Within PET-OMat-S (machine-learned potential), CaBaNI (Pmm2, no. 25) (remark: without LO-TO splitting) is found to have a highest phonon wavenumber at q = 0 (without LO–TO splitting) of 399 cm-1.
tetragonal STO (I4/mcm, no. 140) was studied in DFT-PBEsol (remark: without LO-TO splitting), where its highest phonon wavenumber at q = 0 (without LO–TO splitting) equals 820 cm-1. In experiments on SrTiO3 (cubic perovskite, Pm-3m), the highest zone-centre phonon is 546 cm⁻¹ (earlier experimental reports).
NbHfSnPbO6 (F-43m, no. 216) was studied in MACE-MPA-0 (machine-learned potential) (remark: without LO-TO splitting), where its highest phonon wavenumber at q = 0 (without LO–TO splitting) equals 714 cm-1.
antimony arsenide (SbAs) (R3m, no. 160) was studied in MACE-MPA-0 (machine-learned potential) (remark: doubtful: it relaxed to a cell whose proportions differ from the given one's by over 8%; without LO-TO splitting), where its highest phonon wavenumber at q = 0 (without LO–TO splitting) equals 205 cm-1.
Within PET-OMat-S (machine-learned potential), PdSr2O3 (Immm, no. 71) ((001)-plane biaxial strain: +3.6%, cell clamped out of plane) (remark: without LO-TO splitting) is found to have a highest phonon wavenumber at q = 0 (without LO–TO splitting) of 508 cm-1.
ZrTe2 (P-3m1) was studied in DFT (LDA) (remark: without LO-TO splitting), where its highest phonon wavenumber at q = 0 (without LO–TO splitting) equals 224 cm-1.
Ga2NAs (P-4m2) (+1.12% shear strain between [100] and [001]) was studied in DFT-PBEsol (remark: without LO-TO splitting), where its highest phonon wavenumber at q = 0 (without LO–TO splitting) equals 454 cm-1.
Within DFT-PBE, wurtzite aluminum nitride (remark: without LO-TO splitting) is found to have a highest phonon wavenumber at q = 0 (without LO–TO splitting) of 706 cm-1. In the lab, AlN (F-43m) shows a highest zone-centre phonon of 646 cm⁻¹ (film, infrared spectroscopic ellipsometry).
Within MACE-MPA-0 (machine-learned potential), Cu2SrBaO4 (Amm2, no. 38) (remark: without LO-TO splitting) is found to have a highest phonon wavenumber at q = 0 (without LO–TO splitting) of 557 cm-1.
CsCl-type cesium bromide (Pm-3m, no. 221) was studied in DFT-PBE (remark: without LO-TO splitting), where its highest phonon wavenumber at q = 0 (without LO–TO splitting) equals 55 cm-1. Measurements on CsBr (Pm-3m) find a highest zone-centre phonon of 76.39 cm⁻¹ (measured phonon dispersion).
Y3BePS4 (P-43m, no. 215) (keeping the BeSc3PS4 lattice) was studied in DFT-PBE (remark: without LO-TO splitting), where its highest phonon wavenumber at q = 0 (without LO–TO splitting) equals 711 cm-1.
Within DFT (LDA), rock-salt lithium chloride (Fm-3m, no. 225) (remark: without LO-TO splitting) is found to have a highest phonon wavenumber at q = 0 (without LO–TO splitting) of 229 cm-1. Measurements on LiCl (Fm-3m) find a highest zone-centre phonon of 201 cm⁻¹ (film, far-infrared transmission).
Nb2ScKO6 (P4/mmm, no. 123) was studied in DFT-PBE (remark: without LO-TO splitting), where its highest phonon wavenumber at q = 0 (without LO–TO splitting) equals 755 cm-1.
Hg5Se4Te (I-4m2, no. 119) (+1% strain applied along the [001] axis) was studied in Stillinger-Weber (force field) (remark: without LO-TO splitting), where its highest phonon wavenumber at q = 0 (without LO–TO splitting) equals 213 cm-1.
Nb2Ni2GeSi3 (Pm) was studied in SevenNet-l3i5 (machine-learned potential) (remark: doubtful: it relaxed to a cell whose proportions differ from the given one's by over 8%; without LO-TO splitting), where its highest phonon wavenumber at q = 0 (without LO–TO splitting) equals 388 cm-1.
Within DFT (LDA), a 2D sheet of ZnSiTe3 (remark: without LO-TO splitting) is found to have a highest phonon wavenumber at q = 0 (without LO–TO splitting) of 347 cm-1.
Ga3PAs2 (P3m1, no. 156) ((0001)-plane biaxial strain: +1.5%, cell clamped out of plane) was studied in PET-MAD-S 1.6 (machine-learned potential) (remark: without LO-TO splitting), where its highest phonon wavenumber at q = 0 (without LO–TO splitting) equals 342 cm-1.
Within SevenNet-l3i5 (machine-learned potential), Ge7Si3 (R3m) (remark: without LO-TO splitting) is found to have a highest phonon wavenumber at q = 0 (without LO–TO splitting) of 418 cm-1.
A 2D sheet of zirconium diselenide (ZrSe2) was studied in DFT-PBE (remark: without LO-TO splitting), where its highest phonon wavenumber at q = 0 (without LO–TO splitting) equals 249 cm-1.
CaCl2-type calcium bromide (Pnnm, no. 58) was studied in r2SCAN+D4 (remark: without LO-TO splitting), where its highest phonon wavenumber at q = 0 (without LO–TO splitting) equals 214 cm-1.
Hf2Pb3C3Sn2 (R3m) was studied in SevenNet-l3i5 (machine-learned potential) (remark: without LO-TO splitting), where its highest phonon wavenumber at q = 0 (without LO–TO splitting) equals 617 cm-1.
Within PET-MAD-S 1.6 (machine-learned potential), AgLi3B4C4 (P2/m, no. 10) (remark: without LO-TO splitting) is found to have a highest phonon wavenumber at q = 0 (without LO–TO splitting) of 1038 cm-1.
Within DFT-PBEsol, Ag3Ni (P4/mmm, no. 123) (-1.5% strain applied along the [110] axis) (remark: without LO-TO splitting) is found to have a highest phonon wavenumber at q = 0 (without LO–TO splitting) of 223 cm-1.
Within DFT-PBE, GaSb (P4/mmm) (remark: without LO-TO splitting) is found to have a highest phonon wavenumber at q = 0 (without LO–TO splitting) of 92 cm-1. Measurements on GaSb (zinc blende, F-43m) find a highest zone-centre phonon of 225.6 cm⁻¹ (Raman scattering).
Within optB88-vdW, WC-type tantalum arsenide (-3% biaxial strain parallel to (0001)) (remark: without LO-TO splitting) is found to have a highest phonon wavenumber at q = 0 (without LO–TO splitting) of 242 cm-1. Measurements on unstrained TaAs (non-centrosymmetric body-centred tetragonal, I41md) find a highest zone-centre phonon of 260.9 cm⁻¹ (single crystal, 300 K, polarized Raman scattering).
lanthanum yttrium oxide (LaYO3) (R3c, no. 161) was studied in DFT-PBEsol (remark: without LO-TO splitting), where its highest phonon wavenumber at q = 0 (without LO–TO splitting) equals 589 cm-1.
Within GFN1-xTB (tight binding), TiSi3C4 (Pmm2, no. 25) (remark: without LO-TO splitting) is found to have a highest phonon wavenumber at q = 0 (without LO–TO splitting) of 1090 cm-1.
TaNbC2 (P4/mmm, no. 123) was studied in DFT (r2SCAN) (remark: without LO-TO splitting), where its highest phonon wavenumber at q = 0 (without LO–TO splitting) equals 594 cm-1.
AlGaNP (P3m1, no. 156) (+1% strain applied along the [0001] axis) was studied in DFT-PBEsol (remark: without LO-TO splitting), where its highest phonon wavenumber at q = 0 (without LO–TO splitting) equals 534 cm-1.
Within SevenNet-l3i5 (machine-learned potential), HfRe2 (P63/mmc) (+1.5% biaxial strain in the (0001) plane) (remark: without LO-TO splitting) is found to have a highest phonon wavenumber at q = 0 (without LO–TO splitting) of 259 cm-1.
NbTiCa2O6 (P4/mmm, no. 123) was studied in SevenNet-0 (machine-learned potential) (remark: without LO-TO splitting), where its highest phonon wavenumber at q = 0 (without LO–TO splitting) equals 632 cm-1.
Within DFT-PBE, GaBP2 (R3m, no. 160) ((0001)-plane biaxial strain: +2%, cell clamped out of plane) (remark: without LO-TO splitting) is found to have a highest phonon wavenumber at q = 0 (without LO–TO splitting) of 701 cm-1.